compound, symmetry, case, method, result, measured
tetragonal BiLaO2Se, I41/amd, -, r2SCAN, volume per atom 20 Å^3/atom, -
monoclinic Nb2Ni5Na4O12, P2, neutral nickel vacancy, r2SCAN+U, change in net magnetic moment per vacancy 0.00 μ_B, -
(20-21) hexagonal PdMnGe surface, P-62m, -, r2SCAN, surface energy γ 1.1 J/m^2, -
KCuHfS3, Cmcm, -, DD-r2SCANH with spin-orbit coupling, calculated bandgap energy 1.9 eV, "optical gap = 1.7 eV (roughly, at an unstated temperature, by diffuse reflectance, on a powder)"
GaAl3O6, Pmma, -, HSE06, calculated bandgap energy 5.1 eV, "GaAl3O6 (alloy, R-3c): band gap = 7.88 eV (film, XPS energy-loss onset)"
(103) tetragonal Al2CuPN4 surface, I-4, -, r2SCAN, surface energy γ 2.4 J/m^2, -
trigonal Ni4Lu, P3112, -, r2SCAN, crystallographic density Dx 10.42 g cm⁻³; signed distance to the hull of all other phases (positive above) 6 meV atom⁻¹; crystal binding energy relative to isolated atoms 4.93 eV per atom; D(EF) 0.76 per eV per atom, -
rhombohedral K3H(CO3), R-3c, (0001) slab, r2SCAN+rVV10, surface energy γ 0.4 J/m^2, -